First-principles data

At the DFT (PBEsol) level, SrCaZr2O6 (Pmm2) shows a cell volume per atom of 14.1 Å³ per atom.
At the DFT (r2SCAN) level, Pb2SnTiO6 (R3m) (remark: doubtful: it includes the strain energy of another functional's geometry) shows a ΔH_f of -2.04 eV/atom.
At the DFT (LDA) level, ordered Ga0.5Al0.5As (P4/mmm) shows a ΔH_f of -0.16 eV/atom.
According to rVV10, SnTiS2Se2 (P3m1) (+0.5% biaxial strain parallel to (0001)) has a cell volume per atom of 23.5 Å³ per atom.
At the GFN1-xTB (tight binding) level, wurtzite AlAs (P63mc) (+1.5% uniaxial strain along [1-100]) shows a softest optical mode frequency at q = 0 (negative if unstable) of 37.59 1/cm.
Measurements on Ni5Ga3 (Cmmm) find a = 6.72, b = 7.53, c = 3.77 Å (diffraction, on the paper's own axes). At the DFT (PBE) level, δ-Ni5Ga3 shows an a of 6.768 Å, a cell length b of 7.548 Å, a unit cell dimension c of 3.752 Å, a crystallographic density D_x of 8.710 g/cm³ and an average nearest-neighbor distance of 2.472 Å.
At the GLLB-SC level, SnF2Br2 (Cmmm) (+2.4% biaxial strain in the (010) plane, other dimensions held) shows a m_e* of 0.49 m0.
At the PET-MAD-S 1.6 (machine-learned potential) level, ordered Hf0.75Zr0.25O2 (P-4m2) (biaxially strained by +2% in the (100) plane, cell otherwise fixed) shows an energy relative to the unstrained structure of 11.19 meV/atom and a half-trace of the in-plane stress tensor (compression negative) of 7.422 GPa.
According to PET-OMAD-S (machine-learned potential), CdHg3S3Te (P3m1) has a bulk modulus B_0 of 52 GPa.
According to GW (G₀W₀@PBE), ordered AlAs0.5Sb0.5 (R3m) (+2% axial strain in the [11-20] direction) has a calculated E_gap of 1.11 eV.
At the DFT (PBE) level, MnSnN2 (C2/m) (+1.6% biaxial strain in the (010) plane) shows a longest center-to-vertex distance in the N coordination polyhedron of 2.343 Å and a relative change in the (010) interplanar spacing of -0.919 %.
At the PET-MAD-S 1.6 (machine-learned potential) level, TiSiC2 (P3m1) shows a cell volume per atom of 11.6 Å³ per atom.